Calculated properties

When orthorhombic ZnGeN2 ((001) in-plane biaxial strain of +3%) is calculated with revPBE, the hole mass (harmonic mean over directions) is 0.392 m_e.
We ran DFT-PBE on TiW2GeSi5 (I4mm) and found that its density of states within about 0.2 eV of the Fermi level is 0.234 states/eV per atom.
We ran DFT (LDA) on ScB5N6 (R32) and found that its calculated band gap is 2.13 eV.
We ran DFT-PBEsol on Si2ZrO6 (Immm) and found that its hole mass (harmonic mean over directions) is 1.973 m_e.
When fcc Sn is calculated with DFT-PBEsol, the bulk modulus is 56 GPa. As measured, Sn (I41/amd) has a bulk modulus of 52 GPa (commercial purity).
When NbSiC2 (P3m1) is calculated with DFT-PBEsol, the density is 4.950 g/cm³, the mean distance to the nearest neighbour is 1.952 Å, the lattice constant a is 3.195 Å, the lattice constant c is 5.504 Å and the mean distance from the Nb site to its 4 nearest neighbours is 2.075 Å.
We ran PET-OMat-S (machine-learned potential) on the iron palladium boride FePdB2 (Amm2) and found that its volume is 9.3 Å³ per atom.
We ran EAM (force field) on Fe2PdPt3Ni2 (Cmmm) and found that its volume is 12.8 Å³ per atom.
We ran DFT-PBEsol on Si3C2Ge (Cmc21) (at p = 16 GPa) (remark: doubtful) and found that its density of states within about 0.4 eV of the Fermi level is 0.212 states/eV per atom.
When smithsonite (ZnCO3) ((0001) in-plane biaxial strain of +0.8%) is calculated with DFT-r2SCAN, the volume is 9.4 Å³ per atom. Experimentally, unstrained ZnCO3 (R-3c) has a volume of 9.39 Å³/atom (diffraction).
We ran PET-OMat-S (machine-learned potential) on GaP (Pa-3) and found that its shear modulus (Hill average) is 57.51 GPa, its Young's modulus (Hill average) is 135.8 GPa, its elastic constant C11 is 142.4 GPa, its elastic constant C12 is 35.08 GPa and its elastic constant C44 is 60.24 GPa. When GaP (F-43m) is measured, the shear modulus is 56.5 GPa and the Young's modulus is 140 GPa.
We ran DFT-r2SCAN on Ti4Al3Ru (Im-3m) (remark: doubtful: the cell is unstable against strain in DFT) and found that its shear modulus (Hill average) is 31.58 GPa, its Young's modulus (Hill average) is 88.01 GPa, its elastic constant C11 is 138.4 GPa, its elastic constant C12 is 137.2 GPa, its elastic constant C44 is 102.4 GPa and its Poisson's ratio (Hill average) is 0.393.
We ran MACE-MPA-0 (machine-learned potential) on CdSn2CuO4 (Imm2) (remark: doubtful: it relaxed to a cell whose proportions differ from the given one's by over 8%) and found that its volume is 19.9 Å³ per atom.
We ran PET-OMAD-S (machine-learned potential) on the zirconium titanium silicide ZrTi3Si4 (Pm) ((100) plane strained biaxially by +3%, remaining dimensions unchanged) and found that its energy relative to the unstrained cell is 27.63 meV/atom and its mean in-plane stress, positive in tension is 9.027 GPa.
When Ga3PO7 (R3m) (+3% biaxial strain in the (0001) plane) is calculated with GFN1-xTB (tight binding), the energy relative to the unstrained cell is 14.00 meV/atom and the mean in-plane stress, positive in tension is 6.141 GPa.
When the cesium tin bromide CsSnBr3 (Pm-3m) (in the unit cell of CsSnI3) is calculated with PBE+SOC, the Poisson's ratio (Hill average) is 0.192, the longitudinal speed of sound in a polycrystal is 2.042 km/s, the transverse speed of sound in a polycrystal is 1.261 km/s and the elastic Debye temperature is 112.3 K.
When Ru3Cu3Al2 (R-3m) is calculated with DFT-r2SCAN, the volume is 12.8 Å³ per atom.
When the vanadium tungsten oxide VWO5 (Pnma) is calculated with PBE+U, the magnetic moment is 0.14 μB per atom.
We ran PET-OMat-S (machine-learned potential) on GaAlSe3 (C2/m) (remark: without LO-TO splitting) and found that its highest zone-center phonon is 314 cm⁻¹.
We ran PET-MAD-S 1.6 (machine-learned potential) on the magnesium tin arsenide MgSnAs2 (R3m) (uniaxial [11-20] strain of +1.5%) and found that its energy relative to the unstrained cell is 1.121 meV/atom and its uniaxial stress, positive in tension is 0.844 GPa.
We ran DFT (LDA) on Pb5SSe4 (R3m) and found that its calculated smallest direct gap is 1.029 eV.
When the Ru-Ag compound RuAg2 (Fm-3m) is calculated with PET-OMat-S (machine-learned potential), the volume is 20.2 Å³ per atom.
When the magnesium zinc sulfide MgZn3S4 (P3m1) ((0001) in-plane biaxial strain of -1.5%) is calculated with DFT-HSE06, the calculated smallest direct gap is 3.610 eV. Experiment gives Zn0.75Mg0.25S (alloy, P63mc) a band gap of 3.95 eV (film, 300 K, optical transmission).
We ran DFT-HSE06 on Ba2HfPbO6 (P4/mmm) (at 2.5 GPa) and found that its calculated smallest direct gap is 2.231 eV.
When Pd3LaN2I2 (Cc) is calculated with DFT-r2SCAN, the formation energy is -0.30 eV per atom.
We ran DFT-PBEsol on CsCl-type RhMg and found that its density is 7.205 g/cm³, its mean distance to the nearest neighbour is 2.670 Å, its lattice constant a is 3.084 Å and its mean distance from the Mg site to its 8 nearest neighbours is 2.670 Å. As measured, it has a = 3.099 Å (CsCl type, 298 K).
When the gallium aluminum antimonide Ga2AlSb3 (P3m1) is calculated with B3LYP, the calculated band gap is 1.31 eV.
When the magnesium manganese iron oxide MgMnFe4O8 (F-43m) is calculated with DFT-r2SCAN, the magnetic moment is 1.07 μB per atom.
We ran PET-MAD-S 1.6 (machine-learned potential) on the tungsten nitride WN (P63mc) and found that its shear modulus (Hill average) is 81.76 GPa, its Young's modulus (Hill average) is 222.1 GPa, its elastic constant C11 is 342.2 GPa, its elastic constant C12 is 130.2 GPa, its elastic constant C13 is 260.9 GPa and its elastic constant C33 is 609.6 GPa. Experimentally, WN (phase not stated) has a Young's modulus of 390 GPa (single crystal).
We ran DFT-PBE on Cu2InScO4 (P-31m) (+3% uniaxial strain along [0001]) and found that its mean transverse strain is -1.127 %.
We ran DFT-PBE on the gallium scandium aluminum nitride Ga2ScAlN4 (R3m) and found that its electron effective mass is 0.39 electron masses.
When KLaAl2Ge2 (Pmm2) is calculated with DFT-PBE, the density of states within about 0.2 eV of the Fermi level is 0.431 states/eV per atom.